Calculated properties

Within GGA-PBEsol, GaAlO3 in R3c (-1.5% uniaxial strain along [0001]) is found to have a volume of 9.0 Å³/atom.
Within GGA-PBE, Cs2CdSe2O6 in R-3m, rhombohedral (-1.5% biaxial strain in the (10-10) plane) is found to have an electron effective mass of 0.64 m_e.
Ga-II in I-43d, cubic (-0.5% biaxial strain in the (111) plane) was studied in PBE+D4, where its density of states within about 0.2 eV of the Fermi level equals 0.397 states/eV per atom.
MgZn2S3 in P3m1, trigonal was studied in HSE06@PBE, where its calculated smallest direct gap equals 3.347 eV.
NiAgSe2S2 in P2/m was studied in GGA-PBEsol, where its density equals 5.891 g/cm³, its mean distance to the nearest neighbour equals 2.313 Å, its lattice constant a equals 4.979 Å, its lattice constant b equals 3.730 Å, its lattice constant c equals 5.899 Å and its β of the conventional cell equals 90.66 °.
TiIr2Al in P4/mmm, tetragonal (on the lattice of TiCo2Al) was studied in r²SCAN, where its elastic constant C44 equals 209.8 GPa.
Experiment gives RbBr (Fm-3m) a volume of 40.65 Å³/atom (diffraction). NaCl-type RbBr was studied in PBE+SOC, where its volume equals 43.1 Å³/atom.
In experiments on ZnS (F-43m), the band gap is 3.6 eV (sphalerite). Within PBE0@PBE, zinc-blende ZnS in F-43m is found to have a calculated smallest direct gap of 4.069 eV.
A sheet of GeSb2Te4 (-0.5% uniaxial strain in its plane, at right angles to a shortest lattice vector) was studied in HSE06@PBE, where its calculated smallest direct gap equals 0.821 eV.
Ca2TiNbO6 in P4/mmm, tetragonal was studied in LDA, where its density of states within about 0.2 eV of the Fermi level equals 0.181 states/eV per atom.
Within SevenNet-l3i5+D3(BJ) (machine-learned potential), SiCO4 in Cmmm (at 3 GPa) (remark: doubtful: it relaxed to a cell whose proportions differ from the given one's by over 8%) is found to have a volume of 7.5 Å³/atom.
Within GGA-PBEsol, TiNiSi4 in F222, orthorhombic (at 10 GPa) is found to have a density of states within about 0.2 eV of the Fermi level of 0.547 states/eV per atom.
Within GGA-PBE, Sc2AlN3 in I4/mmm, tetragonal (+1.2% biaxial strain in the (110) plane) is found to have an energy relative to the unstrained cell of 3.723 meV/atom and a mean in-plane stress, positive in tension of 4.740 GPa.
Within GGA-PBEsol, VNbC2 in P-6m2 is found to have a lowest optical phonon at the zone centre (negative if imaginary) of 280.3 cm⁻¹.
InBN2 in P-4m2 was studied in SCAN, where its lowest optical phonon at the zone centre (negative if imaginary) equals 307.6 cm⁻¹.
Within MACE-MPA-0 (machine-learned potential), Au2Cu2InSb in I4mm, tetragonal is found to have a volume of 18.9 Å³/atom.